Calculated properties

Formula	Symmetry	Case	Theory	Remark	Result	expt.
ZrCoAs	P4/nmm, #129	-	GGA-PBEsol	-	wavenumber of the lowest-lying optical phonon at the Brillouin zone centre (negative if imaginary) -62.68 cm⁻¹	-
CO2	R-3m, #166	-	DD-PBE0	-	extinction coefficient κ (λ = 589 nm) 0.000; extinction coefficient κ (λ = 193 nm) 0.000	-
Rh2CuNiAl2	Cmmm, #65	-	DFT-LDA	doubtful: it includes the strain energy of another functional's geometry	energy difference ΔE with respect to the Fmm2 ordered configuration -8.601 meV/atom	-
Rb2Ge2PAs	P3m1, #156	-	HSE06 hybrid DFT	-	calculated bandgap 0.97 eV	-
MnFe2Pt2Ni5	P4/mmm, #123	uniaxially strained by -1% along [100]	GGA-PBEsol	-	electronic density of states near the Fermi level (within about 0.2 eV) 1.282 states/eV per atom; electron spin polarization in an energy window around E_F -22.62 %; largest on-site spin moment 3.064 μB; strain energy E_s 0.986 meV/atom; applied uniaxial stress (σ > 0 for tension) -2.592 GPa	-
LaPtGa2	Cmcm, #63	-	BEEF-vdW	-	cell volume per atom 21.9 Å^3/atom	-
Na2Li2MgZnTe4	Cm	-	GGA-PBEsol	-	conduction-band effective mass 0.16 m_0	-
Ta5C4N	R-3m, #166	-	PET-OMat-S (machine-learned potential)	-	cell volume per atom 11.2 Å^3/atom	-
BaCu2Ga5	Immm, #71	-	HSE06 hybrid DFT	-	formation energy from the elements -0.30 eV atom⁻¹	-
SrCuSeF	P4/nmm, #129	-	DD-r2SCANH	-	calculated minimum direct band gap 2.801 eV	SrCuSeF (P4/nmm): band gap = 2.8 eV (film, UV-vis-NIR optical transmission)
Zn2SeTe	P-4m2, #115	-	HSE06@PBE	-	calculated bandgap 1.88 eV	ZnSe0.5Te0.5 (alloy, F-43m): band gap = 2.3 eV
paratellurite (TeO2)	-	+3% (001) biaxial strain	SCAN+rVV10	-	hole conductivity effective mass (directional harmonic mean) 3.942 m_0; median of the optical transition energies 6.139 eV; strain energy E_s 7.062 meV/atom; mean in-plane normal stress in the tension-positive convention 2.723 GPa	-
Li6WO6	R-3, #148	at the lattice parameters of Li6UO6	B1WC	-	calculated bandgap 4.84 eV	-
MgBeSi2As4	I-4, #82	-3% (001) biaxial strain	MN15	-	calculated bandgap 3.03 eV	-
Ru6CoNi3	P4mm	on the lattice of Fe6CoNi3	r2SCAN meta-GGA	-	electronic density of states near the Fermi level (within about 0.2 eV) 0.982 states/eV per atom; electron spin polarization in an energy window around E_F -6.75 %; largest on-site spin moment 1.026 μB	-
PbHg4S5	I4/mmm, #139	at a pressure of 1 GPa	HSE06 hybrid DFT	-	calculated bandgap 0.00 eV	-